DFT results

NaBiS₂ (I4₁/amd), (001) plane strained biaxially by +3%, remaining dimensions unchanged by rVV10 -> mean electron mass 0.16 electron masses
ScInAl₂N₄ (I4̄), (001) plane strained biaxially by -3% by PET-OMAD-S (machine-learned potential) -> energy relative to the unstrained cell 13.57 meV/atom, mean in-plane stress, positive in tension -6.079 GPa
TiW (Cmmm) by GGA-PBEsol -> lattice constant a 3.137 Å, lattice constant b 4.504 Å, lattice constant c 4.426 Å, density 12.30 g/cm³, mean distance to the nearest neighbour 2.713 Å, shortest distance from Ti to its first shell of neighbours 2.713 Å
zinc-blende SnGe by LDA+SOC (remark: doubtful) -> density of states within about 0.2 eV of the Fermi level 0.040 states/eV per atom
WVS2Te2 (P3m1), +4.5% biaxial strain in the (0001) plane by r2SCAN+rVV10 -> net moment 0.18 μB per atom
InGaAl2O6 (R3) by PBE+D3(BJ) -> energy of formation -2.35 eV per atom
Al₃Ti₂N₃O₄ (I4̄m2) by SevenNet-l3i5 (machine-learned potential) -> volume 11.1 Å³ per atom
WZrS₃Se (P3m1), 6 GPa by rev-vdW-DF2 -> change in volume -10.07 %
SbP, sheet by GGA-PBEsol -> electron affinity 3.76 eV
Ga₇Te₁₀ (R32), under uniaxial strain of -1.2% in the [11̄00] direction by HSE06@PBE -> calculated band gap 1.59 eV
SrCoOS (Pmmm) by GGA-PBE -> longest distance from S to its first shell of neighbours 2.278 Å
Pb₂NbWO₆ (P4/mmm), 8 GPa by GGA-PBE -> volume 12.9 Å³ per atom
SnSiO4 (P2), -1.5% uniaxial strain along [100] by MACE-MPA-0 (machine-learned potential) -> volume 14.7 Å³ per atom
Mo₄S₅Se₃ (P3m1), (0001) plane strained biaxially by +1% by PBE+D3(BJ) -> strain normal to the (0001) plane -0.356 %
Hf₅TiC₂N₄ (P3̄m1) by GGA-PBEsol -> lattice constant a 3.175 Å, lattice constant c 15.50 Å, density 12.52 g/cm³, mean distance to the nearest neighbour 2.229 Å
willemite-II Si₃N₄, (110) plane strained biaxially by -4.5% by PET-OMAD-S+D3(BJ) (machine-learned potential) -> energy relative to the unstrained cell 71.11 meV/atom, mean in-plane stress, positive in tension -28.60 GPa
CaPbSn₂O₆ (I4̄2m) by GGA-PBE -> density 7.149 g/cm³, mean distance to the nearest neighbour 2.178 Å, lattice constant a 5.689 Å, lattice constant c 8.335 Å, mean distance from the Ca site to its 8 nearest neighbours 2.651 Å
tetragonal YNbO4 (I41/a) by HSE -> calculated band gap 5.43 eV [lab value: YNbO4 (monoclinic fergusonite, C2/c): band gap 4.56 eV (powder, 300 K, diffuse reflectance)]
KBiO₂ (R3̄m) by PBE+D4 -> energy of formation -1.36 eV per atom
HgGeSb₂Te₅ (P3m1) by rev-vdW-DF2 -> volume 30.2 Å³ per atom
SnSiGe2 (Cm), -2% biaxial strain in the (100) plane by GFN1-xTB (tight binding) -> energy relative to the unstrained cell 7.759 meV/atom, mean in-plane stress, positive in tension -2.367 GPa
HfGeO₄ (P4̄2₁m) by revTPSS -> hole mass (harmonic mean over directions) 1.844 m_e
InB₃N₄ (P4̄3m) by vdW-DF-cx -> bulk modulus 268 GPa
WMoSe4 (Pmma), -1% biaxial strain in the (100) plane by MACE-MPA-0+D3(BJ) (machine-learned potential) -> volume 20.3 Å³ per atom